First-principles data

| formula | symmetry | system | theory | remark | result | experiment |
|---|---|---|---|---|---|---|
| Zn3In2O6 | R3m, No. 160 | - | DFT-r2SCAN | - | calculated band gap 1.08 eV | Zn3In2O6 (lamellar, wurtzite-type ZnO slabs interspersed with InO3 lamella, R-3m): band gap 2.6 eV |
| LuNi2Ga | Fm-3m, No. 225 | - | DFT-r2SCAN | - | calculated band gap 0.00 eV | - |
| Si: the Si(001) surface with 1 Cl, 2 F and 1 H added, structure 577ece | - | - | PBEsol | - | energy from the start -1.78 eV | - |
| Mg4PdPt4 | I4/mmm, No. 139 | - | DFT-r2SCAN | - | formation energy -0.76 eV/atom | - |
| Sc3Si2 | P4/mbm, No. 127 | - | DFT-r2SCAN | - | density 3.27 g/cm³; energy above competing phases 54 meV/atom; cohesive energy 5.05 eV/atom; states at Fermi level 0.75 per eV per atom | - |
| NiScF7 | P21, No. 4 | element: F, temperature: 800, vacancies: 0 | PET-MAD, by classical dynamics | an upper limit | log10 of F's tracer diffusion coefficient (or its upper limit) at 800 K in the perfect crystal, in dynamics under a universal potential -6.92 cm²/s; log10 of F's ionic conductivity (or its upper limit) at 800 K in the perfect crystal, in dynamics under a universal potential -1.74 S/cm | - |
| Sr4CdRe2O12 | P-1, No. 2 | - | DFT-r2SCAN | - | density 6.29 g/cm³; cohesive energy 5.45 eV/atom | - |
| KCu2MnO6 | R-3, No. 148 | - | r2SCAN+U | - | formation energy -1.18 eV/atom | - |
| Na3TlI4 | Pm-3m, No. 221 | - | r2SCAN+rVV10 | - | formation energy -1.25 eV/atom | - |
| CaSnO3 | R3c | - | r2SCAN+rVV10 | - | electron effective mass 0.40 m_e | - |
| Cu3Au-type La3In | - | - | r2SCAN+rVV10 | - | volume 32.0 Å³/atom | volume 32.88 Å³/atom (diffraction) |
| CsLi2Sb | P63/mmc, No. 194 | - | DFT-r2SCAN | - | volume 32.5 Å³/atom | - |